[LDA] Ta4Ru2NiAl9 (space group P4mm), -3% biaxial strain in the (001) plane: calculated bandgap = 0.0 eV
[rVV10] C2I4O2Pt2 (space group C2/c), -1.6% biaxial strain in the (010) plane: calculated bandgap = 1.4 eV
[MGGAC] MgPdO3 (space group P63/mmc): calculated bandgap = 2.0 eV
[LDA] LiNbRhGa (space group F-43m): calculated bandgap = 0.4 eV
[HSE06] Mg3WN4 (space group C2/m), (001) biaxial strain, ε∥ = +1%, ε⊥ = 0: calculated bandgap = 3.1 eV
[M08-SO] CaSiBr6 (space group R-3): calculated bandgap = 5.6 eV
[r2SCAN] Pt2In (space group P63/mmc), +2% biaxial strain in the (0001) plane: calculated bandgap = 0.0 eV
[HSE06] MoS3 (space group Pnma): calculated bandgap = 1.5 eV
[rev-vdW-DF2] PtCd4 (space group Ccce): calculated bandgap = 0.0 eV
[TM] Bi2Ge3O9 (space group P63/m), -1.2% equibiaxial strain in (11-20): calculated bandgap = 3.2 eV
[GW (G₀W₀@PBE)] Hf3TiS8, sheet: calculated bandgap = 2.3 eV
[HSEsol] NaBiSn2O6 (space group P4/mmm): calculated bandgap = 3.4 eV
[r2SCAN] LaLuCl2Br4 (space group C2): calculated bandgap = 4.5 eV
[PBEsol] LaCuO3 (space group R-3c), +2% uniaxial strain along [11-20]: calculated bandgap = 0.0 eV
[mBEEF] TiCo5 (space group F-43m) (remark: doubtful): calculated bandgap = 0.0 eV
[HSE06+D3] GaS (space group R-3m), uniaxial [11-20] strain of -1.2%: calculated bandgap = 2.5 eV [measured: GaS (3-layer polytype, R-3m): band gap 2.55 eV (film, room-temperature photoluminescence)]
[DD-r2SCANH+SOC] Th3P4-type Hf3N4, +3% equibiaxial strain in (110): calculated bandgap = 1.9 eV [measured: unstrained Hf3N4 (cubic (c-Hf3N4), I-43d): band gap 1.8 eV]
[HSE06] Mg4La4BiAs3O2 (space group Amm2): calculated bandgap = 0.0 eV
[rVV10] CsOsF6 (space group R-3m): calculated bandgap = 1.4 eV
[DSH] Ca2TeF2 (space group P-3m1): calculated bandgap = 3.3 eV
[HSE06] Y6NiGe2 (space group P-62m): calculated bandgap = 0.0 eV
[r2SCANh] CuInS2 (space group Aem2): calculated bandgap = 0.4 eV [measured: CuInS2 (chalcopyrite, I-42d): band gap 1.53 eV]
[HSE06+D3] ZrTiSe2H2Br2 (space group R3m): calculated bandgap = 2.0 eV
[HISS+SOC] Ge2Sn2Se3Te (space group Amm2): calculated bandgap = 0.5 eV
[AM05] Ta3MoN2 (space group P3m1): calculated bandgap = 0.0 eV
[rev-vdW-DF2] C7H8N4Se (space group P21): calculated bandgap = 2.1 eV
[rSCAN] Ge5C7 (space group Cm): calculated bandgap = 0.0 eV
[HSE06] Cd2Al3GaSe8 (space group C2): calculated bandgap = 2.9 eV
[HISS+SOC] NaNbSe2 (space group P-6m2), same cell size and shape as NaNbS2: calculated bandgap = 1.0 eV
[PBEsol+DMFT] PtPd3 (space group Cmmm): calculated bandgap = 0.0 eV
[HSE12s] WB2 (space group R-3m): calculated bandgap = 0.0 eV [measured: WB2 (P63/mmc): band gap 0 eV (metallic, no gap)]
[HSE06] SiO2 (space group P6322), uniaxial [0001] strain of -2.4%: calculated bandgap = 7.3 eV [measured: unstrained SiO2 (hexagonal, P3121): band gap 8.9 eV (direct)]